Simulation summary

Rh₃Ni₂Pt₂ in #63; r2SCAN meta-GGA; density of states within about 0.4 eV of the Fermi level: 1.132 states/eV per atom; spin polarisation near the Fermi level: -21.78 %; largest spin moment on one atom: 0.987 μB
Pd₄Cu₃In₂ in #12, neutral Cu antisite on the Pd site (Cu_Pd) (next to 6 Cu, 3 In and 3 Pd), periodic cell with 36 atoms; HSE06 hybrid DFT; density of states within about 0.4 eV of the Fermi level: 0.256 states/eV per atom
LaGa₂Ge₂ in #164; BEEF-vdW; density of states within about 0.4 eV of the Fermi level: 0.360 states/eV per atom
TaNbVN₃ in #156, C on the N site (C_N) (next to 3 Nb and 3 Ta), 8.33% C-doped; DFT (PBEsol); density of states within about 0.4 eV of the Fermi level: 0.277 states/eV per atom
orthorhombic PtSi in #62, Cu on the Pt site (Cu_Pt), substituted fraction x = 1/16; r2SCAN meta-GGA; density of states within about 0.4 eV of the Fermi level: 0.246 states/eV per atom
CsCl-type ScZn; HSE06 hybrid DFT; density of states within about 0.4 eV of the Fermi level: 0.571 states/eV per atom
A15 Mo₃Ir, Pb on the Ir site (Pb_Ir), 25% Pb-doped; HSEsol; density of states within about 0.4 eV of the Fermi level: 0.679 states/eV per atom
Sr₉In₃O₂ in #164, neutral In antisite on the Sr site (In_Sr) (12-fold site), periodic cell with 28 atoms; r2SCAN+SOC; density of states within about 0.4 eV of the Fermi level: 0.712 states/eV per atom
MnFe₂Rh₉ in #123, neutral Fe monovacancy (V_Fe), periodic cell with 48 atoms; r2SCAN meta-GGA (remark: not the ground state); density of states within about 0.4 eV of the Fermi level: 1.149 states/eV per atom; spin polarisation near the Fermi level: 11.10 %; largest spin moment on one atom: 3.884 μB
MnPt₅P in #123; DFT (PBEsol); density of states within about 0.4 eV of the Fermi level: 0.447 states/eV per atom; spin polarisation near the Fermi level: 35.60 %; largest spin moment on one atom: 3.941 μB [experiment: ordered moment = 3.051 μB (for Mn, 9 K, powder neutron diffraction)]
Cr₂Ru in #227; vdW-DF-C09; density of states within about 0.4 eV of the Fermi level: 0.825 states/eV per atom
In₆Se₃S₅ in #160, Pb on the In site (Pb_In) (next to 4 S), substituted fraction x = 1/12; HISS; density of states within about 0.4 eV of the Fermi level: 0.236 states/eV per atom
Y4Sb3S in Cmmm, neutral Sb vacancy (site 1 of 2), 32-atom cell; HSE06 hybrid DFT; density of states within about 0.4 eV of the Fermi level: 0.296 states/eV per atom
ZrTiCu2Si4 in P4mm; r2SCAN+rVV10+SOC; density of states within about 0.4 eV of the Fermi level: 0.386 states/eV per atom
Sc₂Hf₂Co₃ in #166; DFT (PBEsol); density of states within about 0.4 eV of the Fermi level: 0.650 states/eV per atom
GeSi13C2 in Cm, neutral O interstitial, 32-atom cell; HSE06 hybrid DFT; density of states within about 0.4 eV of the Fermi level: 0.039 states/eV per atom